Formula  Symmetry  Case  Method  Remark  Result  measured
NiAl(001) surface  P213, no. 198  6.9 Å film  PBE  -  specific surface energy 1.8 J m⁻²  -
LaCo2Ge2(101) surface  I4/mmm, no. 139  3.8 Å film  r²SCAN  -  workfunction 4.3 eV  -
BaPbO3  Imma  -  r²SCAN  doubtful: two programs disagree under PBEsol  average distance from Ba to its 5 nearest neighbors 2.778 Å  -
CrFeNiCu(110) surface  P4mm, no. 99  6.9 Å film  PBE  doubtful  electronic density of states near the Fermi level (within about 0.2 eV) 1.129 states/eV per atom; spin polarisation near the Fermi level -17.17 %; maximum site-projected spin moment 2.824 Bohr magnetons  -
Mg2PdAg  Cmmm, no. 65  Cd_Ag defect, under +1.2% of biaxial strain in the (110) plane, 1 in 8  PW91  doubtful: it includes the strain energy of another functional's geometry  substitutional energy 0.2 eV  -
wurtzite GaSb  P63mc  -  PBEsol  -  ΔHf -0.1 eV per atom  GaSb (F-43m): formation enthalpy = -41.8 kJ/mol, or -0.217 eV/atom (298 K)
SrAu2  P6/mmm  (11-20) surface, 9.6 Å film  PBE  -  average distance from each atom to its closest neighbor 2.935 Å; film thickness (nucleus to nucleus) 7.198 Å; shortest interatomic distance 2.716 Å  -
LaAgF4  R-3m, no. 166  neutral v_Ag defect, 24-atom cell, from the pure elements  PBE  -  formation energy 1.1 eV  -
W2Ge3  I4/mmm, no. 139  neutral v_Ge defect (14-fold site), 25-atom cell, Ge-rich  SCAN  doubtful: it includes the strain energy of another functional's geometry  formation energy 1.7 eV  -
m-ZrO2(010) surface  -  10.4 Å film  HSE06@PBE  -  theoretical Eg (direct) 3.412 eV  bulk ZrO2 (monoclinic, P21/c): smallest direct gap = 5.3 eV (electron energy loss spectroscopy)
AgAl  R-3m, no. 166  -  PET-OMat-S (machine-learned potential)  -  ΔHf -0.1 eV per atom  -
ordered In0.75Ga0.25P  Cm, no. 8  neutral v_In defect (site 1 of 3), 32-atom cell, from the pure elements  MACE-MPA-0+D3(BJ) (machine-learned potential)  -  formation energy 2.8 eV  -
CuNi3  -  (111) film, about 8 Å thick, with Pt for the outermost Cu  PBEsol  -  workfunction 5.4 eV  -
Ti4CN3  C2/m, no. 12  -  SevenNet-0 (machine-learned potential)  -  GH 153.8 GPa; E_Hill 389.8 GPa; Poisson's ratio (Voigt–Reuss–Hill average) 0.268; polycrystalline longitudinal elastic wave velocity vl 9.617 km/s; shear sound speed (polycrystalline) 5.417 km/s; elastic Debye temperature θD 840.6 K  -
ordered Cd0.5Zn0.5O  P3m1, no. 156  Y_Cd defect, 1 in 9  PBEsol  -  substitutional energy -5.5 eV  -
tetragonal BaWO4(001) surface  -  6.5 Å film  PBE  -  specific surface energy 0.3 J m⁻²  -
ordered Sn0.25Si0.75C  R3m, no. 160  neutral O_i defect, 32-atom cell, from the pure elements  PBE  -  formation energy 0.3 eV  -
ordered AlAs0.5Sb0.5  P3m1, no. 156  neutral As_Sb defect (site 3 of 3), 48-atom cell, from the pure elements  BLYP+D4  doubtful: it includes the strain energy of another functional's geometry  formation energy -0.7 eV  -
ScYO3  R3c  -  PBEsol  -  unit-cell parameter a 5.541 Å; cell parameter along the c axis 14.29 Å  -
MgTa2O6  Pmn21, no. 31  -  PBEsol  -  theoretical largest energy gap near the Fermi level 3.148 eV; theoretical ε(lowest unoccupied) − ε(highest occupied) 3.148 eV  MgTa2O6 (P42/mnm): band gap = 4.28 eV (absorption edge in optical transmission)
cuprite-type Ag2O  -  P_O defect, 1 in 8  r²SCAN  -  theoretical largest energy gap near the Fermi level 0.397 eV; theoretical ε(lowest unoccupied) − ε(highest occupied) 0.000 eV  undoped Ag2O (Pn-3m): band gap = 1.2 eV (300 K)
ZrNCl  -  Br_Cl defect in a sheet, 1 in 8  PBEsol  doubtful  CBM depth below vacuum 4.7 eV  -
ordered In0.4Ga0.2Al0.4P(010) surface  Cm, no. 8  6.0 Å film  PBEsol  -  valence band maximum below the vacuum level 5.4 eV  -
In2ScSbSe3Te3  Imm2  -  PET-OMat-S (machine-learned potential)  -  mean atomic volume 29 Å³ per atom  -
brucite-type H2MnO2  -  -  LDA  not the ground state  net spin moment 1.0 μ_B/atom  -
Y3In2Al2GaN8  Cm, no. 8  Zr_Y defect (site 3 of 3), 1 in 6  PBEsol  -  substitutional energy -0.3 eV  -
orthorhombic RuTe2(010) surface  -  9.6 Å film  PBEsol  -  specific surface energy 1.2 J m⁻²  -
W2MoS4Se2  -  Sb substituting for Se (next to 2 Mo and 1 W) in a sheet, 1 in 6  PBEsol  -  unit-cell parameter a 3.185 Å; unit-cell parameter b 16.54 Å; height difference Δz between the highest and lowest atoms 3.658 Å; mean distance between the dopant and its 3 nearest neighbours 2.774 Å; change in the in-plane area per atom -0.058 %  -
NbMoSe4  Pmmn, no. 59  -  PBE+D3(BJ)  without LO-TO splitting  maximum zone-center phonon frequency (no LO-TO splitting) 323 cm^-1  -
β-cristobalite SiO2(110) surface  I-42d, no. 122  7.1 Å film  PBE0@PBE  -  CBM depth below vacuum 3.4 eV  SiO2 (amorphous): electron affinity = 0.9 eV (298 K)
WMo2S6  Cm, no. 8  sheet, 2 layers  HSE06  -  theoretical E_gap 1.7 eV  -
InAl2N3  P3m1  neutral Al vacancy (site 3 of 4), 36-atom cell, from the pure elements  PBE  doubtful: it includes the strain energy of another functional's geometry  formation energy 8.1 eV  -